Computed values

According to PET-OMat-S (machine-learned potential), RhAg<sub>2</sub>Zn<sub>4</sub> (space group #139) has an elastic stiffness c44 of 58.47 GPa, a VRH Poisson's ratio of 0.312, a longitudinal sound speed in the polycrystalline material of 4.336 km/s, a shear sound speed (polycrystalline) of 2.267 km/s and a θ<sub>D</sub> from elastic constants of 295.7 K. According to r2SCAN+D3(BJ), TaV<sub>3</sub>S<sub>4</sub>Se<sub>4</sub> (space group #156) (remark: doubtful) has an elastic stiffness c44 of 11.22 GPa and a VRH Poisson's ratio of 0.249. At the MACE-MPA-0 (machine-learned potential) level, Ga5Al3N7P (space group P3m1) shows an elastic stiffness c44 of 63.14 GPa, a VRH Poisson's ratio of 0.264, an estimated Vickers hardness (empirical correlation) of 11.63 GPa, a longitudinal sound speed in the polycrystalline material of 7.133 km/s, a shear sound speed (polycrystalline) of 4.043 km/s and a θ<sub>D</sub> from elastic constants of 579.9 K. At the PET-MAD-S 1.6 (machine-learned potential) level, GaAl<sub>6</sub>As<sub>5</sub>Sb<sub>2</sub> (space group #160) shows an elastic stiffness c44 of 32.33 GPa, a VRH Poisson's ratio of 0.258, an estimated Vickers hardness (empirical correlation) of 5.376 GPa, a longitudinal sound speed in the polycrystalline material of 5.174 km/s, a shear sound speed (polycrystalline) of 2.954 km/s and a θ<sub>D</sub> from elastic constants of 335.6 K. At the PET-OMAD-S (machine-learned potential) level, Mg4IrRhSn2 (space group P-6m2) shows an elastic stiffness c44 of 34.08 GPa, a VRH Poisson's ratio of 0.316, a longitudinal sound speed in the polycrystalline material of 4.571 km/s, a shear sound speed (polycrystalline) of 2.372 km/s and a θ<sub>D</sub> from elastic constants of 297.0 K. According to HSE06, CaSnN2 (space group I-42d) (remark: doubtful: the cell is unstable against strain in DFT) has an elastic stiffness c44 of 68.54 GPa, a VRH Poisson's ratio of 0.337, a longitudinal sound speed in the polycrystalline material of 5.236 km/s, a shear sound speed (polycrystalline) of 2.595 km/s and a θ<sub>D</sub> from elastic constants of 345.3 K. According to SevenNet-0 (machine-learned potential), Sc<sub>2</sub>CS (space group #160) has an elastic stiffness c44 of 55.63 GPa, a VRH Poisson's ratio of 0.242, a longitudinal sound speed in the polycrystalline material of 7.488 km/s, a shear sound speed (polycrystalline) of 4.367 km/s and a θ<sub>D</sub> from elastic constants of 582.0 K. At the PET-OMat-S (machine-learned potential) level, Ti<sub>3</sub>MnFe<sub>2</sub> (space group #123) shows an elastic stiffness c44 of 62.95 GPa, a VRH Poisson's ratio of 0.301, a longitudinal sound speed in the polycrystalline material of 6.603 km/s, a shear sound speed (polycrystalline) of 3.524 km/s and a θ<sub>D</sub> from elastic constants of 498.6 K. According to SevenNet-l3i5 (machine-learned potential), Hf<sub>2</sub>Ta<sub>3</sub>WC<sub>6</sub> (space group #164) has an elastic stiffness c44 of 161.5 GPa, a VRH Poisson's ratio of 0.301, a longitudinal sound speed in the polycrystalline material of 5.968 km/s, a shear sound speed (polycrystalline) of 3.186 km/s and a θ<sub>D</sub> from elastic constants of 468.6 K. According to PET-OMat-S+D3(BJ) (machine-learned potential), HfZrN<sub>2</sub>O (space group #107) has an elastic stiffness c44 of 16.24 GPa, a VRH Poisson's ratio of 0.396, a longitudinal sound speed in the polycrystalline material of 5.849 km/s, a shear sound speed (polycrystalline) of 2.425 km/s and a θ<sub>D</sub> from elastic constants of 315.1 K. At the PET-OMAD-S (machine-learned potential) level, Cd2Mg2SeTe3 (space group R3m) shows an elastic stiffness c44 of 10.66 GPa, a VRH Poisson's ratio of 0.356, a longitudinal sound speed in the polycrystalline material of 3.418 km/s, a shear sound speed (polycrystalline) of 1.614 km/s and a θ<sub>D</sub> from elastic constants of 170.3 K. At the MACE-MPA-0 (machine-learned potential) level, Cu4SSeTe2 (space group P3m1) shows an elastic stiffness c44 of 13.26 GPa, a VRH Poisson's ratio of 0.400, a longitudinal sound speed in the polycrystalline material of 3.518 km/s, a shear sound speed (polycrystalline) of 1.439 km/s and a θ<sub>D</sub> from elastic constants of 172.0 K. At the PET-MAD-S 1.6 (machine-learned potential) level, Zr3NbV4Ge4 (space group I4mm) shows an elastic stiffness c44 of 80.47 GPa, a VRH Poisson's ratio of 0.330, a longitudinal sound speed in the polycrystalline material of 5.481 km/s, a shear sound speed (polycrystalline) of 2.759 km/s and a θ<sub>D</sub> from elastic constants of 361.9 K. According to PBEsol, Ti3Ir (space group Fm-3m) has an elastic stiffness c44 of 70.90 GPa, a VRH Poisson's ratio of 0.337, a longitudinal sound speed in the polycrystalline material of 5.417 km/s, a shear sound speed (polycrystalline) of 2.685 km/s and a θ<sub>D</sub> from elastic constants of 363.9 K. In experiments on Ti3Ir (Pm-3n), the Debye temperature is 238 K (calorimetric, specific heat). At the SevenNet-l3i5 (machine-learned potential) level, FeNi<sub>2</sub>ZnN (space group #123) shows an elastic stiffness c44 of 36.91 GPa, a VRH Poisson's ratio of 0.357, a longitudinal sound speed in the polycrystalline material of 6.010 km/s, a shear sound speed (polycrystalline) of 2.830 km/s and a θ<sub>D</sub> from elastic constants of 432.4 K. At the PET-MAD-S 1.6 (machine-learned potential) level, W<sub>2</sub>NbSb (space group #131) shows an elastic stiffness c44 of 67.24 GPa, a VRH Poisson's ratio of 0.310, a longitudinal sound speed in the polycrystalline material of 4.894 km/s, a shear sound speed (polycrystalline) of 2.568 km/s and a θ<sub>D</sub> from elastic constants of 332.0 K. At the SevenNet-0 (machine-learned potential) level, BeCdGe<sub>2</sub>Bi<sub>4</sub> (space group #82) shows an elastic stiffness c44 of 6.32 GPa, a VRH Poisson's ratio of 0.424, a longitudinal sound speed in the polycrystalline material of 2.501 km/s, a shear sound speed (polycrystalline) of 0.910 km/s and a θ<sub>D</sub> from elastic constants of 96.20 K. According to PET-OMat-S (machine-learned potential), ordered Cd<sub>0.75</sub>Hg<sub>0.25</sub>S<sub>0.5</sub>Se<sub>0.5</sub> (space group #160) has an elastic stiffness c44 of 13.81 GPa, a VRH Poisson's ratio of 0.348, a longitudinal sound speed in the polycrystalline material of 3.508 km/s, a shear sound speed (polycrystalline) of 1.692 km/s and a θ<sub>D</sub> from elastic constants of 186.0 K. According to PET-OMat-S (machine-learned potential), RbSrSb (space group #129) has an elastic stiffness c44 of 4.30 GPa, a VRH Poisson's ratio of 0.303, a longitudinal sound speed in the polycrystalline material of 2.646 km/s, a shear sound speed (polycrystalline) of 1.406 km/s and a θ<sub>D</sub> from elastic constants of 130.0 K. According to HSE06, Na<sub>2</sub>LiSb (space group #216) has an elastic stiffness c44 of 20.57 GPa, a VRH Poisson's ratio of 0.277, a longitudinal sound speed in the polycrystalline material of 3.791 km/s, a shear sound speed (polycrystalline) of 2.106 km/s and a θ<sub>D</sub> from elastic constants of 245.7 K. At the PET-OMAD-S (machine-learned potential) level, Ag<sub>2</sub>HfWO<sub>6</sub> (space group #148) shows an elastic stiffness c44 of 74.40 GPa, a VRH Poisson's ratio of 0.339, a longitudinal sound speed in the polycrystalline material of 5.386 km/s, a shear sound speed (polycrystalline) of 2.661 km/s and a θ<sub>D</sub> from elastic constants of 388.0 K. At the PET-OMAD-S (machine-learned potential) level, Ca<sub>2</sub>BaTe<sub>3</sub> (space group #164) shows an elastic stiffness c44 of 28.65 GPa, a VRH Poisson's ratio of 0.249, a longitudinal sound speed in the polycrystalline material of 3.636 km/s, a shear sound speed (polycrystalline) of 2.102 km/s and a θ<sub>D</sub> from elastic constants of 213.4 K. According to PET-MAD-S 1.6 (machine-learned potential), CdSb<sub>2</sub> (space group #164) has an elastic stiffness c44 of 21.99 GPa, a VRH Poisson's ratio of 0.303, a longitudinal sound speed in the polycrystalline material of 3.114 km/s, a shear sound speed (polycrystalline) of 1.657 km/s and a θ<sub>D</sub> from elastic constants of 181.4 K. According to MACE-MPA-0 (machine-learned potential), LaPd<sub>2</sub>Ga (space group #166) has an elastic stiffness c44 of 21.81 GPa, a VRH Poisson's ratio of 0.346, a longitudinal sound speed in the polycrystalline material of 3.707 km/s, a shear sound speed (polycrystalline) of 1.798 km/s and a θ<sub>D</sub> from elastic constants of 217.1 K. At the PET-OMat-S (machine-learned potential) level, InNiF<sub>6</sub> (space group #148) shows an elastic stiffness c44 of 42.65 GPa, a VRH Poisson's ratio of 0.191, a longitudinal sound speed in the polycrystalline material of 3.980 km/s, a shear sound speed (polycrystalline) of 2.460 km/s and a θ<sub>D</sub> from elastic constants of 338.2 K. At the r2SCAN+rVV10 level, SnGeBi<sub>2</sub>S<sub>5</sub> (space group #160) shows an elastic stiffness c44 of 15.80 GPa and a VRH Poisson's ratio of 0.299. According to MACE-MPA-0 (machine-learned potential), LiAl<sub>2</sub>NbO<sub>6</sub> (space group #146) has an elastic stiffness c44 of 61.22 GPa, a VRH Poisson's ratio of 0.279, a longitudinal sound speed in the polycrystalline material of 7.465 km/s, a shear sound speed (polycrystalline) of 4.130 km/s and a θ<sub>D</sub> from elastic constants of 638.9 K. At the PET-OMat-S (machine-learned potential) level, ordered In<sub>0.125</sub>Ga<sub>0.5</sub>Al<sub>0.375</sub>N (space group #160) shows an elastic stiffness c44 of 88.02 GPa, a VRH Poisson's ratio of 0.245, an estimated Vickers hardness (empirical correlation) of 15.41 GPa, a longitudinal sound speed in the polycrystalline material of 7.663 km/s, a shear sound speed (polycrystalline) of 4.453 km/s and a θ<sub>D</sub> from elastic constants of 645.5 K. According to r2SCAN, Ag<sub>3</sub>CuS<sub>2</sub> (space group #166) has an elastic stiffness c44 of -1.54 GPa. According to PBEsol, SrSn3S4 (space group R-3m) has an elastic stiffness c44 of 48.88 GPa, a VRH Poisson's ratio of 0.272, a longitudinal sound speed in the polycrystalline material of 4.599 km/s, a shear sound speed (polycrystalline) of 2.576 km/s and a θ<sub>D</sub> from elastic constants of 293.1 K. At the GFN1-xTB (tight binding) level, ordered AlP<sub>0.25</sub>As<sub>0.5</sub>Sb<sub>0.25</sub> (space group #121) shows an elastic stiffness c44 of 40.94 GPa, a VRH Poisson's ratio of 0.319, an estimated Vickers hardness (empirical correlation) of 4.357 GPa, a longitudinal sound speed in the polycrystalline material of 5.330 km/s, a shear sound speed (polycrystalline) of 2.747 km/s and a θ<sub>D</sub> from elastic constants of 325.4 K. According to PET-OMAD-S (machine-learned potential), HfScZnGa (space group #216) has an elastic stiffness c44 of 76.37 GPa and a VRH Poisson's ratio of 0.315.